Computed values

Q: What does WC give for FeNi [Pm-3m, no. 221]?
A: The magnetic moment is 1.8 μB per atom.
In the lab, Fe0.5Ni0.5 (alloy, Fm-3m) shows a saturation moment per atom of 1.69 μB (experimental value quoted from Swartzendruber et al.).